crystal, symmetry, case, measured, theory, theoretical energy band gap [eV]
mercury indium selenide, I-4, geometry optimized at the r²SCAN+rVV10 level, band gap 1.58 eV (experimental column of Table 2), r²SCAN with spin-orbit coupling, 0.92
galenobismutite (PbBi2S4), -, -, -, vdW-DF-cx, 1.05
3C-aluminum nitride, -, -, band gap 5.34 eV (zincblende), revTPSS, 3.22
colquiriite LiCAF, -, -, band gap 12.65 eV (Li2ZrF6 type), PBE0, 10.89
Ga2SnGeS6, Fdd2, -, -, r²SCANh, 2.07
jamesonite Pb4FeSb6S14, -, -, -, LDA, 0.30
double perovskite cesium sodium bismuth chloride, -, geometry optimized at the r²SCAN+rVV10 level, optical gap 3.42 eV (UV-vis absorption), G0W0 from r²SCAN, 6.16
anglesite (lead sulfate), -, -, -, HSE06, 5.59
orthorhombic perovskite silver niobate, Pbcm, structure relaxed at the r²SCAN level, "optical gap 2.8 eV (roughly, at an unstated temperature, by optical absorption, on a polycrystal)", HSE06, 3.15
trirutile-type nickel tantalate, -, -, -, r²SCAN+U, 3.37
antifluorite lithium telluride, Fm-3m, -, -, PBEsol, 2.34
ammonium chloride, P-43m, -, -, r²SCAN+rVV10, 5.78